trirutile-type Li$_2$TiF$_6$ (+2.4% biaxial strain in the (100) plane) was studied in r²SCAN, where its lattice constant c equals 9.065 Å, its density equals 3.023 g/cm³, its mean distance to the nearest neighbour equals 1.909 Å, its shortest distance from F to its first shell of neighbours equals 1.882 Å and its strain normal to the (100) plane equals -1.976 %. Experiment gives unstrained Li2TiF6 (P42/mnm) a = 4.63, c = 8.935 Å (diffraction).

Sn$_2$GeSi [No. 166] (+1.2% biaxial strain in the (11-20) plane) was studied in r²SCAN, where its lattice constant c equals 42.89 Å, its density equals 4.931 g/cm³, its mean distance to the nearest neighbour equals 2.621 Å, its shortest distance from Sn to its first shell of neighbours equals 2.636 Å, its longest distance from Sn to its first shell of neighbours equals 2.750 Å and its strain normal to the (11-20) plane equals -0.846 %.

Within HSE, NiAs-type MgTe [P63/mmc] (+1% uniaxial strain along [11-20]) is found to have a lattice constant c of 6.819 Å, a density of 4.824 g/cm³, a mean distance to the nearest neighbour of 2.956 Å, a shortest distance from Te to its first shell of neighbours of 2.956 Å, a longest distance from Te to its first shell of neighbours of 2.974 Å and a mean transverse strain of -0.282 %. When unstrained MgTe (wurtzite, P63mc) is measured, the density is 3.85 g/cm³.

In$_2$Al$_3$P$_5$ [No. 160] (-1.5% biaxial strain in the (10-10) plane) was studied in r²SCAN, where its lattice constant c equals 48.26 Å, its density equals 3.505 g/cm³, its mean distance to the nearest neighbour equals 2.390 Å, its shortest distance from P to its first shell of neighbours equals 2.331 Å, its longest distance from P to its first shell of neighbours equals 2.532 Å and its strain normal to the (10-10) plane equals 1.065 %.

GdMnSi [P4/nmm] (+0.5% biaxial strain in the (100) plane) was studied in GGA-PBEsol, where its lattice constant c equals 7.091 Å, its density equals 7.380 g/cm³, its mean distance to the nearest neighbour equals 2.568 Å, its shortest distance from Si to its first shell of neighbours equals 2.393 Å, its longest distance from Si to its first shell of neighbours equals 2.399 Å and its strain normal to the (100) plane equals -0.478 %. In experiments on unstrained GdMnSi (P4/nmm), a = 4.009, c = 7.183 Å (powder X-ray diffraction).

Within r²SCAN, CaAu$_4$In$_2$ [No. 139] (-3% biaxial strain in the (100) plane) is found to have a lattice constant c of 5.592 Å, a density of 12.45 g/cm³, a mean distance to the nearest neighbour of 2.806 Å, a shortest distance from Au to its first shell of neighbours of 2.768 Å and a strain normal to the (100) plane of 3.144 %.

Au$_2$ZnSiS$_2$Te$_2$ [No. 5] was studied in r²SCAN (remark: doubtful: two programs disagree under PBEsol), where its lattice constant c equals 5.198 Å.

rhombohedral LaAlO$_3$ (-1% biaxial strain in the (10-10) plane) was studied in HSE, where its lattice constant c equals 12.93 Å, its density equals 6.655 g/cm³, its mean distance to the nearest neighbour equals 2.009 Å, its shortest distance from O to its first shell of neighbours equals 1.885 Å, its longest distance from O to its first shell of neighbours equals 1.902 Å and its strain normal to the (10-10) plane equals 0.592 %. Experiment gives unstrained LaAlO3 (perovskite, R-3c) a density of 6.532 g/cm³ (from unit-cell volume). Experiment gives unstrained LaAlO3 (rhombohedral perovskite, R-3c) c = 13.12 Å.

Within r²SCAN, MgPd$_5$Al$_4$ [No. 123] (-3% biaxial strain in the (100) plane) is found to have a lattice constant c of 15.10 Å, a density of 7.722 g/cm³, a mean distance to the nearest neighbour of 2.623 Å, a shortest distance from Mg to its first shell of neighbours of 2.753 Å, a longest distance from Mg to its first shell of neighbours of 3.190 Å and a strain normal to the (100) plane of 4.312 %.

LiO$_2$Br [No. 138] was studied in rev-vdW-DF2 (remark: doubtful), where its lattice constant c equals 9.581 Å.

InNi$_4$Ga$_3$ [No. 166] (+1.5% uniaxial strain along [11-20]) was studied in r²SCAN, where its lattice constant c equals 20.94 Å, its density equals 8.999 g/cm³, its mean distance to the nearest neighbour equals 2.462 Å, its shortest distance from Ga to its first shell of neighbours equals 2.379 Å, its longest distance from Ga to its first shell of neighbours equals 2.556 Å and its mean transverse strain equals -0.601 %.

Within r²SCAN, Ir$_8$Ni [No. 139] (+1.5% uniaxial strain along [100]) is found to have a lattice constant c of 3.795 Å, a density of 21.07 g/cm³, a mean distance to the nearest neighbour of 2.688 Å, a shortest distance from Ni to its first shell of neighbours of 2.682 Å, a longest distance from Ni to its first shell of neighbours of 2.744 Å and a mean transverse strain of -0.374 %.

Within r²SCAN, BaPd$_2$Sb$_2$ [No. 139] (+2.4% uniaxial strain along [100]) is found to have a lattice constant c of 11.02 Å, a density of 7.810 g/cm³, a mean distance to the nearest neighbour of 2.870 Å, a shortest distance from Pd to its first shell of neighbours of 2.686 Å, a longest distance from Pd to its first shell of neighbours of 2.718 Å and a mean transverse strain of -0.670 %. As measured, unstrained BaPd2Sb2 (ThCr2Si2 type, I4/mmm) has a = 4.725, c = 10.772 Å.

Within HSE, NaHCl$_2$ [No. 58] (remark: doubtful: two programs disagree under PBEsol) is found to have a lattice constant c of 4.207 Å.

Within HSE, K$_4$WO$_5$ [No. 79] (-1% biaxial strain in the (110) plane) is found to have a lattice constant c of 5.521 Å, a density of 3.891 g/cm³, a mean distance to the nearest neighbour of 2.158 Å, a shortest distance from W to its first shell of neighbours of 1.790 Å, a longest distance from W to its first shell of neighbours of 1.901 Å and a strain normal to the (110) plane of 1.219 %.

FeIn$_2$S$_4$ [No. 82] (-1% biaxial strain in the (110) plane) was studied in r²SCAN, where its lattice constant c equals 10.88 Å, its density equals 4.075 g/cm³, its mean distance to the nearest neighbour equals 2.372 Å, its shortest distance from Fe to its first shell of neighbours equals 2.328 Å, its longest distance from Fe to its first shell of neighbours equals 2.333 Å and its strain normal to the (110) plane equals 0.539 %. Experiment gives unstrained FeIn2S4 (indite, Fd-3m) a density of 4.67 g/cm³ (calculated from X-ray cell).